Calculated properties

* NbAs2 (niobium diarsenide) (C2/m, no. 12), +1.5% isotropic strain within the (100) plane: HISS+SOC calculated electronic band gap 0.00 eV [experiment: unstrained NbAs2 (C2/m): band gap = 0 eV (a metal, no gap)]